When BeCdO₂ (I4̄2d) (+2% uniaxial strain along [100]) is calculated with PBEsol, the volume is 10.4 Å³ per atom.
When Mg₃Hf₃NiPd₅ (Cmm2) is calculated with SevenNet-l3i5 (machine-learned potential), the volume is 17.8 Å³ per atom.
When CaCdZn₂Te₄ (P4̄m2) is calculated with PET-OMat-S (machine-learned potential), the volume is 34.7 Å³ per atom.
When Y₄Rh₃Pd (P4/mmm) is calculated with r²SCAN+SOC, the volume is 20.3 Å³ per atom.
When P2S3 (P21/c) is calculated with PET-OMat-S+D3(BJ) (machine-learned potential), the volume is 21.6 Å³ per atom.
We ran HISS+SOC on W3SiGe5 (C2) and found that its volume is 14.4 Å³ per atom.
When RhZn₂In (I4̄m2) is calculated with vdW-DF2, the volume is 17.7 Å³ per atom.
When LuNbO₄ (Pban) is calculated with PBEsol, the volume is 11.5 Å³ per atom.
When HgZn₃S₄ (Cm) (at 1.5 GPa) is calculated with LDA, the volume is 19.9 Å³ per atom.
We ran r2SCAN on YLaSi₂ (Amm2) and found that its volume is 23.9 Å³ per atom.
We ran r2SCAN on In₂Al₄P₅As (P3m1) and found that its volume is 22.6 Å³ per atom.
When Nb5Cr (Cmmm) (-1.2% biaxial strain in the (010) plane) is calculated with PBEsol, the volume is 16.4 Å³ per atom.
When Sr₂SeTe (P4/mmm) is calculated with SevenNet-l3i5 (machine-learned potential), the volume is 34.7 Å³ per atom.
We ran PBEsol on V₃RuN (Pm3̄m) and found that its volume is 11.6 Å³ per atom.
We ran AM05 on Rb2SrMgBi2 (P-4m2) and found that its volume is 41.2 Å³ per atom.
When PNSe (I2₁2₁2₁) is calculated with LDA, the volume is 18.5 Å³ per atom.
We ran SCAN on Na₂InGaSe₄ (I4̄) and found that its volume is 28.2 Å³ per atom.
When NaCdPTe₄ (I4̄) is calculated with LDA, the volume is 34.0 Å³ per atom.
When HfTiN (P4/nmm) is calculated with LAK, the volume is 13.9 Å³ per atom.
We ran vdW-DF3-opt2 on ZrNi₅ (Cmmm) and found that its volume is 12.1 Å³ per atom.
When LuRh3B2 (P6/mmm) is calculated with HSE06, the volume is 12.7 Å³ per atom.
We ran LDA on HfTiAu₂ (P4mm) and found that its volume is 17.1 Å³ per atom.
We ran LDA on MgZr₂N (R3̄m) and found that its volume is 17.2 Å³ per atom.
When ZnTe (R3m) is calculated with LDA, the volume is 27.4 Å³ per atom. When ZnTe (F-43m) is measured, the volume is 28.22 Å³/atom (diffraction).